{"formula": "Zr2W2C3", "sg": "R3m", "case": "V substituting for W (site 1 of 2), 1 in 8", "xc": "DFT-LDA", "electronic DOS in a window of about ±0.4 eV centered on the Fermi energy [states/eV per atom]": 0.393}
{"formula": "α-quartz SiO2", "sg": "P3221", "case": "(0001) surface, 7.3 Å film", "observed": "SiO2 (amorphous): electron affinity = 0.9 eV (300 K, approximate)", "xc": "rSCAN", "E_vac − E_CBM [eV]": 4.73}
{"formula": "tetragonal AuCuBi", "sg": "P4/nmm", "xc": "MACE-MPA-0 (machine-learned potential)", "remark": "doubtful: it relaxed to a cell whose proportions differ from the given one's by over 8%", "volume [Å³ per atom]": 20.4}
{"formula": "rock salt PbSe", "sg": "Fm-3m", "observed": "volume = 28.71 Å³/atom (diffraction)", "xc": "optB88-vdW", "volume [Å³ per atom]": 31.0}
{"formula": "2H-SiC", "sg": "P6_3mc", "case": "(11-20) surface, 4.6-Å-thick slab passivated with hydrogen", "xc": "DFT (PBEsol)", "E_vac − E_CBM [eV]": 1.94}
{"formula": "triclinic ordered CuInS0.5TeSe0.5", "sg": "P1", "xc": "PBE+D3", "remark": "doubtful: it includes the strain energy of another functional's geometry", "mixing energy relative to Cu2In2SSe3 and Cu2In2STe3 in the C2 structure [meV/atom]": 1.994}
{"formula": "trigonal Pb3Si2C3", "sg": "P3m1", "case": "2D sheet, 1-layer", "xc": "DFT-LDA", "remark": "doubtful", "work function [eV]": 4.58}
{"formula": "orthorhombic Pd4Ni2Ge3", "sg": "Amm2", "case": "Li on the Pd site (site 3 of 3), dopant: Li, 6.25%", "xc": "r2SCAN meta-GGA", "electronic DOS in a window of about ±0.4 eV centered on the Fermi energy [states/eV per atom]": 0.247}
{"formula": "tetragonal Si2WGeO8", "sg": "I-42m", "xc": "rev-vdW-DF2", "remark": "doubtful", "hole effective mass m_h* harmonically averaged over directions [m_0]": 0.670}
{"formula": "monoclinic ordered Al0.2In0.6Ga0.2P", "sg": "Pm", "xc": "MACE-MPA-0+D3(BJ) (machine-learned potential)", "E_f [eV atom⁻¹]": -0.28}
{"formula": "InAlTe3", "sg": "R-3", "case": "Pb substituting for Al, 1 in 6", "xc": "PBE+D3", "electronic DOS in a window of about ±0.4 eV centered on the Fermi energy [states/eV per atom]": 0.190}
{"formula": "rhombohedral NaLiZrMoO6", "sg": "R3", "xc": "MACE-MPA-0 (machine-learned potential)", "Debye temperature Θ_D from the average sound velocity [K]": 493.7}